Calculated properties

PBEsol predicts that InAl4GaN6 (P3m1) has a formation energy of -1.05 eV/atom.
LDA gives 1T-tantalum(IV) selenide (P-3m1) ((0001) biaxial strain, ε = -2.25%) a volume of 19.9 Å³/atom. As measured, unstrained TaSe2 (P63/mmc) has a volume of 21.58 Å³/atom (diffraction).
PET-OMat-S (machine-learned potential) gives tin monocarbide (P3m1) (remark: doubtful: it includes the strain energy of another functional's geometry) a formation energy of 1.20 eV/atom.
PET-MAD-S 1.6 (machine-learned potential) predicts that Ge3Si3N8 (R3) has a shear modulus (Hill average) of 133.4 GPa, a Young's modulus (Hill average) of 338.5 GPa, an elastic constant C11 of 458.3 GPa, an elastic constant C12 of 152.1 GPa, an elastic constant C13 of 117.2 GPa and an elastic constant C33 of 503.5 GPa.
revPBE gives TlPb2 (P6/mmm) a volume of 33.0 Å³/atom.
PBEsol predicts that tetragonal caesium superoxide ((001) biaxial strain, ε = -1.2%) has a computed band gap of 0.00 eV.
PBE+D3(BJ) predicts that ordered AlTe0.5Se0.25S0.25 (P3m1) ((0001) biaxial strain, ε = +0.8%) has a lowest optical phonon at the zone centre (negative if imaginary) of 23.63 cm⁻¹.
PBEsol gives PtNi4Al5 (P4/mmm) a density of states within about 0.2 eV of the Fermi level of 0.413 states/eV per atom.
LAK gives Sr2OCl2 (Cmmm) (remark: doubtful) a hole mass (harmonic mean over directions) of 2.400 m_e.
PBEsol predicts that elemental iron (Fm-3m) (remark: doubtful) has a density of states within about 0.2 eV of the Fermi level of 1.630 states/eV per atom, a mean Fermi velocity of 3.738 10⁵ m/s, a shear modulus (Hill average) of 189.2 GPa, a Young's modulus (Hill average) of 474.1 GPa, an elastic constant C11 of 471.0 GPa and an elastic constant C12 of 243.4 GPa. Experimentally, Fe (Im-3m) has a shear modulus of 81.6 GPa (293 K, soft). Experimentally, Fe (bcc, Im-3m) has a Young's modulus of 211.4 GPa.
PET-MAD-S 1.6+D3(BJ) (machine-learned potential) gives CuBiCl4 (C2/m) a formation energy of -0.92 eV/atom.
r2SCAN predicts that CrMoO6 (P4/mmm) has a density of states within about 0.2 eV of the Fermi level of 0.431 states/eV per atom.
GFN1-xTB (tight binding) predicts that ordered WS1.5Se0.5 (P3m1) has a hole mass (harmonic mean over directions) of 0.712 m_e.
PBEsol gives CdMnTe2 (P-3m1) a magnetic moment of 1.13 μB/atom.
PBEsol predicts that a freestanding sheet of ordered W0.5Mo0.5S1.25Se0.75 (remark: doubtful) has an ionization potential of 5.33 eV.
PBE gives Au4Ag (R-3m) a density of states within about 0.2 eV of the Fermi level of 0.283 states/eV per atom.
CHGNet 0.3.0 (machine-learned potential) gives ScGaBi2O6 (R3) (-0.8% uniaxial strain parallel to [11-20]) a volume of 13.2 Å³/atom.
PET-MAD-S 1.6 (machine-learned potential) gives SrZrZn6Ge3 (P-6) a volume of 17.9 Å³/atom.
SCAN predicts that Ni3ZnN (Pm-3m) has a density of states within about 0.2 eV of the Fermi level of 0.561 states/eV per atom.
r2SCAN gives Fe3NiCr2O8 (C2/m) a largest spin moment on one atom of 3.900 μB.
PBEsol predicts that LuAgV4O12 (P-1) ((001) biaxial strain, ε = -0.5%) has a lattice constant a of 5.537 Å, a lattice constant b of 7.060 Å, a lattice constant c of 7.165 Å, a density of 4.308 g/cm³, a mean distance to the nearest neighbour of 1.760 Å and a shortest distance from O to its first shell of neighbours of 1.617 Å.
PBE predicts that FePt3B4 (Pm) (remark: doubtful: it includes the strain energy of another functional's geometry) has a formation energy of 0.00 eV/atom.
PBE predicts that layered hexagonal aluminium nitride (remark: without LO-TO splitting) has a highest zone-center phonon of 677 cm-1. In experiments on AlN (F-43m), the highest zone-centre phonon is 646 cm⁻¹ (film, infrared spectroscopic ellipsometry).
r2SCAN gives ordered CdS0.8Se0.2 (Cm) a volume of 26.1 Å³/atom.
rigid-ion Morse (force field) predicts that GeSi2O6 (C2) (+2% biaxial strain in the (001) plane, other dimensions held) has an energy relative to the unstrained cell of 2.474 meV/atom and a mean in-plane stress, positive in tension of 1.378 GPa.
LDA predicts that TiIr3O8 (P2/m) has a lattice constant a of 4.476 Å, a lattice constant b of 3.108 Å, a lattice constant c of 8.973 Å, a density of 10.01 g/cm³, a mean distance to the nearest neighbour of 1.949 Å and a β of the conventional cell of 90.01 °.
PBE gives fct CoPt (FM) a density of states within about 0.4 eV of the Fermi level of 1.194 states/eV per atom, a spin polarisation near the Fermi level of -60.51 %, a largest spin moment on one atom of 1.905 μB, a Drude plasma energy (mean over directions) of 6.826 eV, a Drude plasma energy (in the basal plane) of 7.051 eV and a Drude plasma energy (along c) of 6.352 eV. When CoPt (P4/mmm) is measured, the ordered moment is 1.7 μB (for Co, on a powder).
r2SCAN+D3(BJ) gives ordered In0.25Ga0.75Se0.75S0.25 (P3m1) (under 4.5 GPa) a hole mass (harmonic mean over directions) of 0.263 m_e.
r2SCAN gives MoCo2Al (P4/mmm) (remark: doubtful: it relaxed to a cell whose proportions differ from the given one's by over 8%) a longitudinal speed of sound in a polycrystal of 6.633 km/s, a transverse speed of sound in a polycrystal of 3.606 km/s and an elastic Debye temperature of 513.7 K.
PET-MAD-S 1.6 (machine-learned potential) gives In2Ga3AlSb6 (P3m1) (remark: without LO-TO splitting) a highest zone-center phonon of 316 cm-1.
revPBE+D3(BJ) predicts that Sb2SSeTe (R3m) ((0001) biaxial strain, ε = +1.5%) has a computed band gap of 0.38 eV.
PBEsol predicts that PtNi4Si5 (P4/mmm) has a formation energy of -0.34 eV/atom.